Calculated properties

Calculations on C10H10F6ClN2P [C2/m] with HSE06+D3 yield a shortest P–X distance (X in the first shell) of 1.614 Å and a maximum first-shell bond length around phosphorus of 1.615 Å.

With DFT-PBEsol, we obtain for Mg2PdO3 [Immm] a mean atomic volume of 10.0 Å^3/atom.

With PET-MAD-S 1.6 (machine-learned potential), we obtain for BaNiO3 [P63mc] (remark: doubtful) a mean atomic volume of 13.2 Å^3/atom. In experiments on it, the volume is 13.20 Å³/atom (diffraction).

With DFT (r2SCAN), we obtain for zinc-blende GaN (+0.8% uniaxial strain along [110]) a harmonic mean of the directional hole effective masses of 0.374 m_e, a strain energy of 0.636 meV per atom and a tension-positive uniaxial stress of 2.297 GPa. Experimentally, unstrained GaN (P63mc) has a hole mass of 0.6 m_e (density-of-states).